At the MACE-MPA-0 (machine-learned potential) level, Pb6CdSe7 (R-3m) shows a lowest zone-center optical phonon frequency (negative if imaginary) of 21.42 1/cm.

At the DFT-PBEsol level, rhombohedral BaTiO3 (R3m) shows a lowest zone-center optical phonon frequency (negative if imaginary) of 163.4 1/cm, an average high-frequency dielectric constant of 6.089, a static refractive index n(0) averaged over directions of 2.468 and a n_e − n_o of -0.083. Experiment gives BaTiO3 (phase not stated) a refractive index of 2.4 (single crystal, at 589 nm, described as isotropic). Experiment gives BaTiO3 (tetragonal perovskite, P4mm) an electronic permittivity of 5.3 (single crystal, ellipsometry). Experiment gives BaTiO3 (tetragonal, P4mm) a size of the birefringence of 0.072 (single crystal, at 546.1 nm).

According to PET-OMat-S+D3(BJ) (machine-learned potential), HfNiSi (F-43m) has a lowest zone-center optical phonon frequency (negative if imaginary) of 251.5 1/cm.

At the CHGNet 0.3.0 (machine-learned potential) level, TaTiN2 (P4/mmm) (under biaxial strain of +2.4% in the (001) plane) shows a lowest zone-center optical phonon frequency (negative if imaginary) of -134.3 1/cm.

At the DFT-r2SCAN level, NaSr2SiI (P4mm) (+2% uniaxial strain along [001]) shows a lowest zone-center optical phonon frequency (negative if imaginary) of 45.38 1/cm.

At the PET-OMat-S (machine-learned potential) level, ordered Sn0.5Ge0.5O2 (Cmmm) shows a lowest zone-center optical phonon frequency (negative if imaginary) of 94.85 1/cm.

According to DFT-PBEsol, Li3LaBi2 (P-3m1) (under biaxial strain of -2% in the (0001) plane) has a lowest zone-center optical phonon frequency (negative if imaginary) of 64.61 1/cm.

At the DFT-PBEsol level, Nb2C (P-3m1) (+1% biaxial strain in the (0001) plane) shows a lowest zone-center optical phonon frequency (negative if imaginary) of 153.1 1/cm.

According to Stillinger-Weber (force field), ordered Cd0.5Zn0.5S (R3m) (under biaxial strain of -0.5% in the (10-10) plane) has a lowest zone-center optical phonon frequency (negative if imaginary) of 101.2 1/cm.

At the MACE-MPA-0 (machine-learned potential) level, CoCu3 (R-3m) shows a lowest zone-center optical phonon frequency (negative if imaginary) of 79.35 1/cm.

According to DFT-PBE, BaMgTi2O6 (Amm2) has a lowest zone-center optical phonon frequency (negative if imaginary) of -68.86 1/cm, an average high-frequency dielectric constant of 4.997 and a static refractive index n(0) averaged over directions of 2.235.

According to DFT (LDA), tetragonal ZrOS ([110] axis strained uniaxially by -3%) has a lowest zone-center optical phonon frequency (negative if imaginary) of 175.6 1/cm.